First-principles data

According to DFT (LDA), Mn₃Co₄ (R3̄m, #166) has a unit-cell parameter a of 2.393 Å, a cell length c of 41.35 Å, a density ρ of 9.731 g/cm³, a nearest-neighbor distance averaged over all atoms of 2.382 Å, a shortest center-to-vertex distance in the Co coordination polyhedron of 2.373 Å and a distance from cobalt to the furthest atom in its first coordination sphere of 2.440 Å.

At the DFT-PBE level, HgZnSSe (R3m, #160) shows a unit-cell parameter a of 4.147 Å, a cell length c of 20.32 Å, a density ρ of 6.206 g/cm³ and a nearest-neighbor distance averaged over all atoms of 2.447 Å.

At the DFT-PBE level, ilmenite-type MnSnO₃ shows a maximum spin magnetic moment on a single atom of 4.818 Bohr magnetons.

At the WC level, NbNi₉Al₂ (P4/mmm, #123) (-0.75% uniaxial strain along [100]) (remark: doubtful) shows a near-Fermi-level density of states (DOS, window half-width ≈ 0.4 eV) of 0.499 states/eV per atom.

According to DFT-PBE, BiCuSeO (P4/nmm) (-1.6% uniaxial strain along [100]) has a calculated minimum direct band gap of 0.325 eV.

According to HSE06@PBE, SnSi3O8 (C2) (at 9 GPa) has a calculated electronic band gap of 5.15 eV.

According to PET-OMAD-S (machine-learned potential), C (Fd-3m) has an arithmetic mean of the Voigt and Reuss shear moduli of 471.1 GPa, an E_VRH of 1031 GPa, an elastic stiffness c11 of 960.4 GPa, an elastic stiffness c12 of 155.8 GPa, an elastic stiffness c44 of 523.4 GPa and a ν_VRH of 0.095. When it is measured, the shear modulus is 534.3 GPa (diamond, Brillouin scattering), the Young's modulus is 1000 GPa (diamond, 298 K), the C11 is 1076 GPa (diamond, single crystal, 293 K, ultrasonic), the C12 is 125 GPa (diamond, single crystal, 298 K, adiabatic), the C44 is 578 GPa (single crystal, 300 K) and the Poisson's ratio is 0.07 (diamond, 298 K).

According to Stillinger-Weber (force field), Cd6TeS3Se2 (Cm) (+0.5% biaxial strain in the (001) plane) has an E(ε) − E(0) of 0.438 meV atom⁻¹ and a mean in-plane stress (negative in compression) of 0.518 GPa.

At the r2SCAN+rVV10 level, Nb₂CN (P3m1, #156) (+3% biaxial strain in the (0001) plane) shows a near-Fermi-level density of states (DOS, window half-width ≈ 0.2 eV) of 0.552 states/eV per atom and a mean Fermi velocity ⟨vF⟩ of 4.660 10⁵ m/s.

At the PW91 level, MgCd₃S₂Se₂ (Cm, #8) (-3% biaxial strain in the (001) plane) shows an effective mass of electrons of 0.13 m0.

At the SCAN level, PbSi5Ge6 (P3m1) (+2% uniaxial strain along [0001]) shows a near-Fermi-level density of states (DOS, window half-width ≈ 0.4 eV) of 0.130 states/eV per atom.

At the DFT-PBE level, HgZnS2 (P3m1) (remark: without LO-TO splitting) shows an ω_max(Γ) of 307 cm⁻¹.

At the RPBE level, Y₂Re₂AlSb (Amm2, #38) (remark: doubtful: it includes the strain energy of another functional's geometry) shows a ΔHf of -0.21 eV atom⁻¹.

At the WC level, Ta₃W₂Ru₅ (P2/m, #10) (at 16 GPa) shows a calculated electronic band gap of 0.00 eV.

At the DFT (r2SCAN) level, Y₂Sc₃InN₆ (C2/m, #12) shows a ΔHf of -1.69 eV atom⁻¹.

At the MACE-MPA-0 (machine-learned potential) level, In₃Na₅O₄ (Cmmm, #65) shows an arithmetic mean of the Voigt and Reuss shear moduli of 28.50 GPa, an E_VRH of 68.53 GPa, a ν_VRH of 0.202, a longitudinal sound speed in the polycrystalline material of 4.293 km/s, a polycrystalline shear wave velocity of 2.623 km/s and an elastic Debye temperature θD of 332.2 K.

According to DFT (r2SCAN), ordered PbS₀.₅Se₀.₅ (R3̄m, #166) has a ΔHf of -0.68 eV atom⁻¹.

At the DFT (LDA) level, NiAs-type SnCu (P63/mmc) shows a mean atomic volume of 17.7 Å3/atom. Experiment gives it a volume of 19.33 Å³/atom (diffraction).

At the DFT-PBE level, a sheet of VSn2PtS8 shows a WF of 5.92 eV.

At the hybrid DFT (HSE06) level, a free-standing 2D crystal of ZrVSe₂Te₂ (+1.6% biaxial strain in its plane) (remark: doubtful: this k-mesh is coarse for a metal) shows a WF of 5.51 eV.

At the DFT-PBE level, Ni₃Sb (Pm3̄m, #221) shows a near-Fermi-level density of states (DOS, window half-width ≈ 0.2 eV) of 0.913 states/eV per atom, a mean Fermi velocity ⟨vF⟩ of 2.593 10⁵ m/s, an arithmetic mean of the Voigt and Reuss shear moduli of 62.10 GPa, an E_VRH of 165.6 GPa, an elastic stiffness c11 of 240.6 GPa and an elastic stiffness c12 of 128.0 GPa.

According to PET-OMAD-S (machine-learned potential), SnSSe (R3m, #160) (remark: doubtful: it includes the strain energy of another functional's geometry) has a ΔHf of -0.16 eV atom⁻¹.

According to PBE0@PBE, InBPSb (R3m, #160) has a calculated electronic band gap of 1.63 eV.

At the MACE-MPA-0 (machine-learned potential) level, Fe₇W (Im3̄m, #229) shows a mean atomic volume of 12.1 Å3/atom.